Simulation summary

With GFN1-xTB (tight binding), we obtain for Sn3SiGe4 in P-43m (+1.6% biaxial strain in the (001) plane) a volume of 27.0 Å³/atom.
With PET-MAD-S 1.6 (machine-learned potential), we obtain for orthorhombic Au3Pb in Pmmn, orthorhombic a volume of 21.6 Å³/atom.
Calculations on tetragonal CSi5 in I-4m2, tetragonal with GFN1-xTB (tight binding) yield a volume of 17.9 Å³/atom.
With PET-MAD-S 1.6 (machine-learned potential), we obtain for tetragonal MoC in P4/nmm, tetragonal (under 10 GPa) a volume of 10.0 Å³/atom.
With rSCAN, we obtain for AuCu3-type ThSn3 in Pm-3m, cubic (-1% equibiaxial strain in (001)) (remark: doubtful) a mean Fermi velocity of 5.941 10⁵ m/s.
With WC, we obtain for AuGaO2 in P63/mmc (remark: doubtful) a density of states within about 0.2 eV of the Fermi level of 0.061 states/eV per atom.
With WC, we obtain for rhombohedral Eu2GaAl3 in R-3m, rhombohedral a magnetic moment of 2.39 μB/atom.
With LDA, we obtain for rhombohedral ScAlN2 in R-3m, rhombohedral a volume of 9.5 Å³/atom.
With PBEsol, we obtain for a freestanding sheet of HfTaSe2Te2 a formation energy of -0.76 eV/atom.
Calculations on cubic CsPbCl3 in Pm-3m (at 2 GPa) with PBE yield a bulk modulus of 31 GPa. In the lab, CsPbCl3 (cubic perovskite, Pm-3m) at ambient pressure shows a bulk modulus of 20.5 GPa (single crystal, 323 K, adiabatic, Hill average from single-crystal elastic constants, ultrasonic pulse).
With rev-vdW-DF2, we obtain for trigonal Ge2SbGaSe5 in P3m1, trigonal a formation energy of -0.30 eV/atom.
With LDA, we obtain for a sheet of GeSe (-3% biaxial strain in its plane) (remark: doubtful: the k-points may have missed a band edge, or a crossing of bands) a computed smallest direct gap of 0.621 eV.
With PET-OMat-S (machine-learned potential), we obtain for cubic AgSn2 in Fm-3m, cubic (remark: without LO-TO splitting) a highest zone-center phonon of 110 cm-1.
Calculations on monoclinic CsCoTe2O8 in C2/m, monoclinic with PBE+U yield a magnetic moment of 0.00 μB/atom.
With CHGNet 0.3.0 (machine-learned potential), we obtain for rhombohedral Na2TaNbO6 in R3, rhombohedral (+2% equibiaxial strain in (0001)) an energy relative to the unstrained cell of 5.528 meV/atom and a mean in-plane stress, positive in tension of 3.481 GPa.
With PBE, we obtain for tetragonal Nb4N3 (-1.5% equibiaxial strain in (110)) a volume of 11.7 Å³/atom.
With SevenNet-0 (machine-learned potential), we obtain for Zn3Pb5O8 in Imm2 (remark: doubtful: it relaxed to a cell whose proportions differ from the given one's by over 8%) a volume of 22.7 Å³/atom.
With LDA, we obtain for a freestanding sheet of NbMoS3Se (biaxial in-plane strain ε = +0.5%) a computed band gap of 0.00 eV.
With PET-OMat-S+D3(BJ) (machine-learned potential), we obtain for tetragonal Zn5Se2Te3 in I-4m2, tetragonal a formation energy of -0.48 eV/atom.
Calculations on a sheet of GeSiO3 (on the lattice of GeTiO3) with PBEsol yield a computed band gap of 3.65 eV.
With GLLB-SC, we obtain for Sc3GaO6 in R3 (at 12 GPa) a computed smallest direct gap of 8.020 eV.
Calculations on PtCuSn2 in Pnnm (-1.5% biaxial strain in the (001) plane) with PBE yield a density of states within about 0.2 eV of the Fermi level of 0.400 states/eV per atom and an energy relative to the unstrained cell of 5.263 meV/atom.
Calculations on Li2Mn2BiO6 in C2/m with PBE+U yield a formation energy of -1.90 eV/atom.
Calculations on trigonal Hf2Ta in P3m1, trigonal with LDA yield a density of states within about 0.4 eV of the Fermi level of 1.289 states/eV per atom.
With PBE0@PBE, we obtain for Sr2Zr2O3Se3 in Pmmm a computed band gap of 2.55 eV.
With PET-OMat-S (machine-learned potential), we obtain for hexagonal Ta6BSi2 in P-62m, hexagonal a lowest optical phonon at the zone centre (negative if imaginary) of 69.55 cm⁻¹.
Calculations on tetragonal Hf2ZrNbO8 in P-4m2, tetragonal with PBEsol yield a volume of 10.7 Å³/atom.
With PBEsol, we obtain for monoclinic AlNbO4 in C2/m, monoclinic (using the GaNbO4 cell parameters) an electron effective mass of 1.51 m_e.
Calculations on rock-salt ScN in Fm-3m, cubic with PBE (remark: without LO-TO splitting) yield a highest zone-center phonon of 285 cm-1. In the lab, ScN (Fm-3m) shows a highest zone-centre phonon of 340.7 cm⁻¹ (film, spectroscopic ellipsometry).
Calculations on orthorhombic ZnSiN2 in Pna21 (-0.75% uniaxial strain along [100]) with PBEsol (remark: doubtful) yield a hole mass (harmonic mean over directions) of 1.205 m_e.
With PBE, we obtain for rhombohedral MgCdS2 in R-3m, rhombohedral a lowest optical phonon at the zone centre (negative if imaginary) of 106.7 cm⁻¹, a mean electronic relative permittivity of 6.885 and a long-wavelength refractive index (mean over directions) of 2.624.
Calculations on In3Al4P3As4 in R3m with PBE (remark: doubtful: it includes the strain energy of another functional's geometry) yield a formation energy of -0.38 eV/atom.